Computed values

With rigid-ion Morse (force field), we obtain for SrFe2ZrO6 (#44) (+1% biaxial strain in the (001) plane) a cell volume per atom of 12 Å3/atom.
Calculations on L12 TiPt3 (#221) with optB88-vdW yield a mean magnitude of the group velocity on the Fermi surface of 2.768 10⁵ m/s.
Experimentally, Ag (P63/mmc) has a volume of 17.81 Å³/atom (diffraction). Calculations on hcp Ag with PET-OMat-S (machine-learned potential) yield a cell volume per atom of 18 Å3/atom.
Calculations on MoRu4 (#187) with r2SCAN+rVV10 yield a density of states N(E) averaged over approximately E_F ± 0.2 eV of 0.902 states/eV per atom.
With DFT (PBEsol), we obtain for Ga2PAs (#156) (+3% shear strain between [11-20] and [1-100]) a mean NN distance of 2.378 Å, a shortest center-to-vertex distance in the Ga coordination polyhedron of 2.365 Å and a d_max from Ga to its first coordination shell of 2.454 Å.
Calculations on ZnSnO2 (#99) with r2SCAN meta-GGA (remark: doubtful) yield a hole effective mass (harmonic mean over directions) of 0.870 m_e.
With DFT (PBE), we obtain for Mg2HfGeO6 (R3) a Voigt–Reuss–Hill shear modulus of 79.25 GPa, a Young's modulus (Voigt–Reuss–Hill average) of 201.5 GPa, a C11 of 296.0 GPa, a C12 of 124.8 GPa and a C13 of 71.17 GPa.
With PBE+D3(BJ), we obtain for SiSe2 (Ibam) (+1.5% biaxial strain in the (100) plane) a lowest optical-branch frequency at the BZ center (negative for an imaginary mode) of 55.37 cm^-1, an average ε_∞ of 5.469 and a zero-frequency electronic refractive index (directional average) of 2.339.
With DFT (PBEsol), we obtain for a sheet of GaTe (-2% biaxial strain in its plane) a hole effective mass (harmonic mean over directions) of 0.179 m_e, an energy relative to the unstrained structure of 7.636 meV per atom and a mean normal membrane stress (tension positive) of -1.681 N/m.
Calculations on SnGeO4 (Cmmm) with TPSS yield a calculated E_g of 0.8 eV.
With r2SCAN meta-GGA, we obtain for BiRuFe2O6 (#146) (remark: not the ground state; doubtful: it includes the strain energy of another functional's geometry) a heat of formation of -1.3 eV/atom.
As measured, InAs (F-43m) has a volume of 27.79 Å³/atom (diffraction). With RPBE, we obtain for InAs (#205) a cell volume per atom of 29 Å3/atom.
With DFT (PBE), we obtain for AuScSe2 (#156) (+2.4% biaxial strain in the (11-20) plane) (remark: doubtful: it relaxed to a cell whose proportions differ from the given one's by over 8%) a calculated direct gap E_g,dir of 0.106 eV.
Calculations on orthorhombic MgSiN2 (-2% uniaxial strain along [100]) with DFT (PBE) yield a d_max from Mg to its first coordination shell of 2.131 Å and a mean lateral strain ε_lat of 0.519 %.
With TPSS, we obtain for Ag2PbGeTe4 (#40) (-0.8% biaxial strain in the (001) plane) a cell volume per atom of 31 Å3/atom.
With rev-vdW-DF2, we obtain for GeSiC2 (#164) a length of lattice vector a of 3.214 Å, a c-axis lattice parameter of 11.47 Å, a crystal density of 4.035 g/cc and a mean NN distance of 1.857 Å.